Cs3Rb(O2)2 [C2] | r2SCAN+rVV10 | energy of formation -1.20 eV per atom
SrHg3 [P63/mmc] | r2SCAN+rVV10 | energy of formation -0.48 eV per atom
Sc2CBr [P63/mmc] | DFT (r2SCAN) | energy of formation -1.19 eV per atom
ReRh2 [Cmcm] | DFT (r2SCAN) | energy of formation -0.19 eV per atom
Sc3Zr2Si3 [P63/mcm] | DFT (r2SCAN) | energy of formation -0.79 eV per atom
Na3Pt7B2 [R-3m] | DFT (r2SCAN) | energy of formation -0.45 eV per atom
CdZnTe2 [R3m] | r2SCAN+rVV10 | energy of formation -0.50 eV per atom
NaLiTeO3 [R3] | r2SCAN+rVV10 | energy of formation -1.59 eV per atom
LiMoB4 [P6/mmm] | DFT (r2SCAN) | energy of formation -0.34 eV per atom
CuTaCl6 [R3] | DFT (r2SCAN) | energy of formation -1.31 eV per atom
Mg2Al2PbC2 [P-3m1] | r2SCAN+rVV10 | energy of formation -0.14 eV per atom
YRu2Ge2 [I4/mmm] | DFT (r2SCAN) | energy of formation -0.70 eV per atom
Cs2SiI6 [Fm-3m] | r2SCAN+rVV10 | energy of formation -0.97 eV per atom
Ca3Y5As4 [R-3m] | DFT (PBEsol) | energy of formation -1.02 eV per atom
Rb2IrAs2 [Amm2] | DFT (r2SCAN) | energy of formation -0.41 eV per atom
NZP-type RbHf2(PO4)3 | DFT (r2SCAN) | energy of formation -3.00 eV per atom
CsBrClF [P4mm] | DFT (r2SCAN) | energy of formation -1.57 eV per atom
LuCuSe2 [P3m1] | hybrid DFT (HSE06) | energy of formation -1.39 eV per atom
ε-GaSe | r2SCAN+rVV10 | energy of formation -0.68 eV per atom [lab value: formation enthalpy = -159 kJ/mol, or -0.824 eV/atom (298 K)]
CaCd2Br6 [P-31m] | r2SCAN+rVV10 | energy of formation -1.46 eV per atom
(PCl4)(TeCl5) [P4/n] | r2SCAN+D4 | energy of formation -0.81 eV per atom
cubic ReO3 | DFT (r2SCAN) | energy of formation -1.76 eV per atom [lab value: formation enthalpy = -610.9 kJ/mol (cubic, 298 K)]
Zn5SbTe3Br [P1] | DFT (r2SCAN) | energy of formation -0.48 eV per atom
Ag3SbSe4 [Pmn21] | r2SCAN+rVV10 | energy of formation -0.12 eV per atom